{"compound": "NiPdSi₂", "space_group": "#59", "system": "(010) facet, 9.9 Å thin film", "method": "PET-OMat-S (machine-learned potential)", "surface energy [J/m^2]": 1.23}
{"compound": "Cu₂Sb (dicopper antimonide)", "system": "(001)-cut slab, ca. 12 Å thick", "method": "DFT (PBE)", "vacuum work function [eV]": 4.53}
{"compound": "NiSe", "space_group": "P4/nmm", "lab value": "NiSe (P63/mmc): volume = 15.51 Å³/atom (diffraction)", "method": "PBE+D3(BJ)", "average volume per atom [Å^3/atom]": 16.7}
{"compound": "CoFe2O4", "space_group": "Fd-3m", "lab value": "saturation moment per atom = 0.543 μB", "method": "LDA (VWN)", "magnetic moment per atom [μB per atom]": 0.71}
{"compound": "Mg₃Hg₃SeS₅", "space_group": "#157", "method": "MACE-MPA-0 (machine-learned potential)", "average volume per atom [Å^3/atom]": 25.8}
{"compound": "AlGa₂As₃", "space_group": "#156", "system": "(112̄0) facet, 6.1 Å thin film", "method": "HSE06@PBE", "calculated VBM–CBM gap [eV]": 0.94}
{"compound": "Pb4SnS3Te2", "space_group": "I4mm", "system": "(010) surface, 9.3 Å film", "method": "DFT (PBE)", "surface energy [J/m^2]": 0.13}
{"compound": "YNbO4", "space_group": "P2/c", "method": "MACE-MPA-0 (machine-learned potential)", "VRH shear modulus G [GPa]": 59.61, "isotropic Young's modulus in the Voigt–Reuss–Hill (VRH) scheme [GPa]": 156.9, "polycrystalline Poisson's ratio ν (Hill average)": 0.317, "polycrystalline longitudinal sound velocity [km s⁻¹]": 6.446, "speed of sound (shear waves, polycrystal) [km s⁻¹]": 3.340, "Debye temperature Θ_D from the average sound velocity [K]": 476.7}
{"compound": "wurtzite gallium(III) phosphide", "space_group": "#186", "lab value": "GaP (P63mc): band gap = 2.19 eV (nanostructure, film, 10 K, photoluminescence excitation)", "method": "HSE06@PBE", "calculated VBM–CBM gap [eV]": 2.16}
{"compound": "SiGe", "space_group": "#156", "system": "neutral Vac_Si (site 3 of 6), 36-atom cell, Si-rich growth conditions", "method": "DFT (PBEsol)", "remark": "doubtful", "formation energy [eV]": 2.46}
{"compound": "Ti₂SiGeO₈", "space_group": "#71", "system": "neutral Vac_O (next to 1 Ge, 1 Si and 1 Ti), 36 atoms per supercell, pure elements as reference", "method": "r2SCAN+rVV10", "remark": "doubtful: it includes the strain energy of another functional's geometry", "formation energy [eV]": 4.92}
{"compound": "GeSi₂N₄", "space_group": "#9", "system": "neutral Vac_N (site 4 of 4), supercell of 28 atoms", "method": "DFT (PBEsol)", "average displacement of first-nearest-neighbor atoms away from the defect site [Å]": -0.037, "maximum host-atom displacement [Å]": 0.166}